rock-salt CaSe, -0.75% [110] uniaxial strain by DFT-PBEsol (remark: doubtful) => CBM effective mass 0.37 mₑ
ScInNa2F6 in Fm-3m by PET-MAD-S 1.6 (machine-learned potential) => volume 18 Å^3/atom
TaHfGeO6 in Imm2, at p = 15 GPa by DFT-PBEsol => DOS near E_F (about ±0.2 eV) 0.094 states/eV per atom
NiCoRuSi6 in P3m1, biaxially strained by +2% in the (0001) plane by DFT-PBEsol => ε_⊥ (normal to the (0001) plane) -1.612 %
W2GeSi3 in Amm2, -0.8% biaxial strain in the (001) plane by DFT-PBEsol => DOS near E_F (about ±0.2 eV) 0.123 states/eV per atom, strain energy 2.925 meV atom⁻¹, half-trace of the in-plane stress tensor (compression negative) -4.125 GPa
KAlSnO4 in P31c by MACE-MPA-0 (machine-learned potential) => softest optical mode frequency at q = 0 (negative if unstable) -86.91 cm-1
VNaOH3 in P-1 by DFT-r2SCAN (remark: not the ground state) => calculated bandgap 0.2 eV
GaAl2N3 in P3m1 by DFT-PBEsol => unit-cell edge length a 3.124 Å, unit-cell edge length c 7.650 Å, mass per unit volume 4.256 g cm⁻³, mean nearest-neighbor separation 1.901 Å, minimum distance from Al to its nearest neighbors 1.887 Å, distance from Al to its farthest first-shell neighbor 1.906 Å
2H-MoTe2, biaxially strained by +0.75% in the (0001) plane by optB88-vdW => calculated min. direct gap 0.864 eV [lab value: MoTe2 (P63/mmc): smallest direct gap = 1.06 eV (roughly, as the A exciton's energy, at an unstated temperature, by spectroscopic ellipsometry, on exfoliated multilayer flakes)]
CdZnSSe in Pmm2, +1.6% biaxial strain in the (001) plane by DFT-PBE => distance from S to its farthest first-shell neighbor 2.575 Å, ε_⊥ (normal to the (001) plane) -2.016 %
TiHfY2O7 in Cm by PET-OMAD-S (machine-learned potential) => volume 15 Å^3/atom
Sn2CO6 in C222 by DFT-PBE => ΔH_f -1.0 eV/atom
Sr4Bi2O in I4/mmm by DFT-PBEsol => ΔH_f -1.5 eV/atom
Nb8CN7 in C2/m by DFT-r2SCAN => volume 11 Å^3/atom
Sn2Ag5Zr in Pmm2, biaxially strained by +2% in the (100) plane by DFT (LDA) => DOS near E_F (about ±0.2 eV) 0.437 states/eV per atom, strain energy 7.853 meV atom⁻¹, half-trace of the in-plane stress tensor (compression negative) 3.173 GPa
Be4I5Br3 in P1, at p = 0.5 GPa by r2SCAN+D3(BJ) => reciprocal of the direction-averaged inverse hole effective mass 2.425 mₑ
InGaCu2O4 in P-3m1 by SevenNet-0+D3(BJ) (machine-learned potential) => volume 12 Å^3/atom
Ge3Si5 in Pmm2, biaxially strained by +4.5% in the (001) plane, cell otherwise fixed by SevenNet-0 (machine-learned potential) => softest optical mode frequency at q = 0 (negative if unstable) 94.46 cm-1
CuCo in P-6m2, +2% [11-20] uniaxial strain by DFT-PBEsol => magnetic moment 0.8 μB/atom
GeSi3 in P-4m2, biaxially strained by +2% in the (100) plane, cell otherwise fixed by PET-MAD-S 1.6 (machine-learned potential) (remark: without LO-TO splitting) => highest optical phonon frequency at Γ 473 cm-1 [lab value: Si0.75Ge0.25 (diamond-type random alloy, Fd-3m): highest zone-centre phonon = 502 cm⁻¹ (film, 300 K, Raman scattering)]
NiPt3Si4 in P21/m, +1.2% [100]/[010] shear strain by PET-OMat-S (machine-learned potential) => strain energy 0.352 meV atom⁻¹, τ 0.661 GPa
NiLiMnFe in Pmmm by PW91 => DOS near E_F (about ±0.2 eV) 0.753 states/eV per atom, average v_F 2.979 10⁵ m/s, spin polarization near the Fermi level -59.32 %, largest single-site spin moment (m_max) 3.388 μ_B
RuCo3NiSi10 in Imm2 by WC => DOS near E_F (about ±0.4 eV) 0.362 states/eV per atom
Zn5Mg3O8 in Cm, -1.5% [100] uniaxial strain by mBJ => CBM effective mass 0.39 mₑ
GaIn3Se4 in Pm, -2.4% [100] uniaxial strain by PBE+D3(BJ) => volume 28 Å^3/atom
YLaO3 in P3m1, biaxially strained by -3.6% in the (0001) plane by DFT-PBEsol => strain energy 34.28 meV atom⁻¹, half-trace of the in-plane stress tensor (compression negative) -10.68 GPa
CdCaI4 in C2/m by HSEsol => calculated bandgap 3.2 eV
AlInN2 in P-4m2 by DFT-PBEsol => softest optical mode frequency at q = 0 (negative if unstable) 202.1 cm-1
Al2Ga2GeO8 in C2/m, +1.2% [001] uniaxial strain by MACE-MPA-0+D3(BJ) (machine-learned potential) => volume 11 Å^3/atom
LaRuBi2O6 in R3 by DFT-PBEsol => DOS near E_F (about ±0.2 eV) 0.468 states/eV per atom, spin polarization near the Fermi level -93.54 %, largest single-site spin moment (m_max) 0.747 μ_B
SnSi3 in Fmm2 by vdW-DF-cx (remark: doubtful: the gap is so narrow that the bands may be crossed or inverted) => calculated bandgap 0.1 eV
Sn3PbSe2Te2 in I4/mmm, -3% biaxial strain in the (001) plane by DFT (LDA) => volume 27 Å^3/atom